formula  space group  system  functional  remark  result  observed
Mn4P3  #12  -  DFT (PBEsol)  without LO-TO splitting  maximum zone-center phonon frequency (no LO-TO splitting) 506 cm^-1  -
AgCaAs  #187  -  HSE06 hybrid DFT  -  density of states N(E) averaged over approximately EF ± 0.2 eV 0.114 states/eV per atom  -
In3NiMn2  #123  +1% biaxial strain in the (110) plane  DFT (PBEsol)  -  calculated bandgap 0.00 eV  -
Co3PdGeSi3  #146  -  r2SCAN meta-GGA  -  volume 11.8 Å3/atom  -
ordered GeSe0.75Te0.25  #6  -1.6% uniaxial strain along [010]  optPBE-vdW  -  volume 26.6 Å3/atom  -
elpasolite InKCs2F6  #225  -  PET-OMat-S (machine-learned potential)  -  longitudinal wave speed cL in a polycrystal 3.408 km s⁻¹; S-wave velocity of the polycrystalline material 1.858 km s⁻¹; Debye temperature (elastic) 223.6 K  -
TiScNa2O4  #10  on the lattice of Na2ScCrO4  r2SCAN meta-GGA  -  average nearest-neighbor distance 2.145 angstrom; mean distance between the titanium site and the 6 closest atoms 2.075 angstrom  -
InAsS  #12  -  M08-SO  -  calculated bandgap 3.36 eV  -
Sm2YMn4Sn4  Immm  -  HSE06 hybrid DFT  -  calculated bandgap 0.00 eV  -
Al2Co2Ir2CuHf  #115  +3% biaxial strain in the (001) plane, other dimensions held  PET-OMAD-S (machine-learned potential)  -  ΔE vs. the undeformed cell 29.66 meV per atom; mean in-plane stress (negative in compression) 11.22 GPa  -
InZn2Sc3  #123  -  BEEF-vdW  -  lowest Γ-point phonon frequency excluding acoustic modes (imaginary reported as negative) 86.07 cm^-1  -
Mo4TaZr  #65  -  EAM (force field)  -  Hill shear modulus 91.27 GPa; Hill-averaged Young's modulus 241.6 GPa; VRH Poisson's ratio 0.324; longitudinal wave speed cL in a polycrystal 5.687 km s⁻¹; S-wave velocity of the polycrystalline material 2.903 km s⁻¹; Debye temperature (elastic) 378.4 K  -
Zn2Fe3Ho  #191  -  MVS  -  magnetic moment per atom 1.80 μB per atom  -
NiNb2  #65  Amm2 order  DFT-LDA  doubtful: it includes the strain energy of another functional's geometry  energy per atom referenced to the Fmmm atomic arrangement 93.23 meV per atom  -
calcium iridate (CaIrO3)  #182  +1.5% biaxial strain in the (0001) plane  r²SCAN+SOC  -  volume 13.8 Å3/atom  unstrained CaIrO3 (Cmcm): volume 11.31 Å³/atom (205 K, diffraction)
Y5CoHg4  P4/mmm  at 2 GPa  HSE06 hybrid DFT  -  calculated bandgap 0.00 eV  -
W3VS3Se5  #156  -  PBEsol+DMFT  -  largest long-lived d-shell local moment in the paramagnetic state 0.547 Bohr magnetons; maximum equal-time d-shell moment 1.866 Bohr magnetons; quasiparticle mass renormalization 1.481  -
C22H12S2  #4  +3% shear strain between [010] and [100]  rVV10  doubtful: the cells may differ in a second way, such as a distortion that only some of them made, so their differences needn't come from the stated change  mh* (harmonic average over directions) 1.516 m₀; ΔE vs. the undeformed cell 0.620 meV per atom  -
Cd2HgSSe2  #8  -  SCAN  -  mh* (harmonic average over directions) 0.142 m₀  -
TiPd  #221  at 16 GPa  MS2  -  volume 14.4 Å3/atom  TiPd (Pm-3m) at ambient pressure: volume 16.08 Å³/atom (diffraction)
B6NP5  Pmm2  -  DFT-LDA  -  calculated bandgap 0.83 eV  -
dizinc titanate (Zn2TiO4)  #139  -  DFT-LDA  doubtful: it includes the strain energy of another functional's geometry  enthalpy of formation -1.99 eV atom⁻¹  Zn2TiO4 (Fd-3m): formation enthalpy -1650 kJ/mol (298 K)
PTeSe3  #11  at 6 GPa  OFR2  doubtful  density of states N(E) averaged over approximately EF ± 0.2 eV 0.434 states/eV per atom  -
ordered Ag4Al1.5Ga1.5  #6  Pm order with 29% unlike pairs  r2SCAN meta-GGA  -  enthalpy of formation 0.01 eV atom⁻¹  -
Cu4Pb4TeSSe4  #2  +1.2% biaxial strain in the (100) plane  r2SCAN meta-GGA  -  maximum first-shell Te–neighbour separation r_max 2.692 angstrom; strain component in the direction normal to (100) -1.643 %  -
fluorite-type Sn2Pt  -  -  AM05  -  calculated bandgap 0.00 eV  -
Ge2TiSiO8  #47  -  DFT (PBEsol)  -  enthalpy of formation -2.30 eV atom⁻¹  -
Rh4MoAl5  #123  -  DFT (PBEsol)  -  enthalpy of formation -0.87 eV atom⁻¹  -
Rh7Al  Fm-3m  -0.75% biaxial strain in the (001) plane  DFT (PBEsol)  -  volume 13.4 Å3/atom  -
Nb3Ti3CN5  #156  -  MACE-MPA-0 (machine-learned potential)  without LO-TO splitting  maximum zone-center phonon frequency (no LO-TO splitting) 626 cm^-1  -
NiPt2Nb  #139  -  GAM  -  density of states N(E) averaged over approximately EF ± 0.2 eV 0.514 states/eV per atom; mean Fermi speed 4.065 10⁵ m/s; Hill shear modulus 113.6 GPa; Hill-averaged Young's modulus 289.4 GPa; elastic tensor component C11 293.1 GPa; elastic tensor component C12 181.6 GPa  -
NiCo2MoSi5  #8  -  r2SCAN meta-GGA  -  enthalpy of formation -0.35 eV atom⁻¹  -